hybrid DFT (HSE06) gives CaAgSb (Pnma) an a-axis lattice constant of 7.726 angstrom, a b of 4.602 angstrom, a lattice parameter c of 8.498 angstrom, a density ρ of 5.929 g/cm³, a ⟨dNN⟩ of 2.977 angstrom and a minimum first-shell distance around Sb of 2.871 angstrom. In the lab, CaAgSb (Pnma) shows a = 7.708, b = 4.59, c = 8.393 Å (diffraction, on the paper's own axes).
hybrid DFT (HSE06) predicts that Y2CuAgSe4 (Pm) has an a-axis lattice constant of 6.713 angstrom, a b of 4.141 angstrom, a lattice parameter c of 7.154 angstrom, a density ρ of 5.554 g/cm³ and a ⟨dNN⟩ of 2.629 angstrom.
hybrid DFT (HSE06) predicts that Li2ZnBr2I2 (P1) (+2% uniaxial strain along [010]) has an a-axis lattice constant of 5.903 angstrom, a b of 6.186 angstrom, a lattice parameter c of 7.381 angstrom, a density ρ of 3.645 g/cm³, a ⟨dNN⟩ of 2.528 angstrom and a minimum first-shell distance around Br of 2.457 angstrom.
HSE06+D3 predicts that SiH3F2NOS (P-1) (at 0.5 GPa) has an a-axis lattice constant of 5.394 angstrom, a b of 6.769 angstrom, a lattice parameter c of 7.265 angstrom, a density ρ of 1.840 g/cm³ and a ⟨dNN⟩ of 1.470 angstrom.
DFT (r2SCAN) gives Ba3Ga4Ge2 (C2/m) (+1.5% biaxial strain in the (001) plane) an a-axis lattice constant of 12.91 angstrom, a b of 4.437 angstrom, a lattice parameter c of 9.042 angstrom, a density ρ of 5.366 g/cm³, a ⟨dNN⟩ of 2.861 angstrom and a longest center-to-vertex distance in the Ba coordination polyhedron of 3.713 angstrom.
HSE06+D3 predicts that Hf3PtS8 (P-3m1) has an a-axis lattice constant of 3.589 angstrom, a lattice parameter c of 23.32 angstrom, a density ρ of 6.301 g/cm³ and a ⟨dNN⟩ of 2.491 angstrom.
DFT (r2SCAN) predicts that HfTi5C4 (P3m1) (at 16 GPa) has an a-axis lattice constant of 3.018 angstrom, a lattice parameter c of 14.78 angstrom, a density ρ of 6.635 g/cm³, a ⟨dNN⟩ of 2.077 angstrom, a minimum first-shell distance around Ti of 2.033 angstrom and a longest center-to-vertex distance in the Ti coordination polyhedron of 2.163 angstrom.
DFT (r2SCAN) gives SrAuIn (Pnma) (+2.25% biaxial strain in the (001) plane) an a-axis lattice constant of 7.900 angstrom, a b of 4.919 angstrom, a lattice parameter c of 8.251 angstrom, a density ρ of 8.274 g/cm³, a ⟨dNN⟩ of 2.974 angstrom and a minimum first-shell distance around Sr of 3.233 angstrom.
hybrid DFT (HSE06) gives delafossite YCuO2 (R-3m) (+1% biaxial strain in the (0001) plane) an a-axis lattice constant of 3.557 angstrom, a lattice parameter c of 17.02 angstrom, a density ρ of 4.928 g/cm³, a ⟨dNN⟩ of 1.940 angstrom, a minimum first-shell distance around Y of 2.290 angstrom and a longest center-to-vertex distance in the Y coordination polyhedron of 2.290 angstrom. When unstrained YCuO2 (3-layer polytype, R-3m) is measured, a = 3.53, c = 17.13 Å (powder).
DFT (r2SCAN) gives Au5Zn3 (P4/mmm) (at 20 GPa) (remark: doubtful) an a-axis lattice constant of 3.077 angstrom, a lattice parameter c of 12.21 angstrom and a longest center-to-vertex distance in the Au coordination polyhedron of 3.212 angstrom.
DFT (r2SCAN) predicts that Na4SrCS (P-6m2) has an a-axis lattice constant of 4.736 angstrom, a lattice parameter c of 8.421 angstrom, a density ρ of 2.270 g/cm³ and a ⟨dNN⟩ of 2.704 angstrom.
DFT (r2SCAN) gives CoReS4 (Cmmm) an a-axis lattice constant of 7.444 angstrom, a b of 7.570 angstrom, a lattice parameter c of 3.546 angstrom, a density ρ of 6.204 g/cm³ and a ⟨dNN⟩ of 2.268 angstrom.